C54-TiSi2 | HSE06 hybrid DFT | volume 13.9 Å³/atom [measured: volume = 14.14 Å³/atom (diffraction)]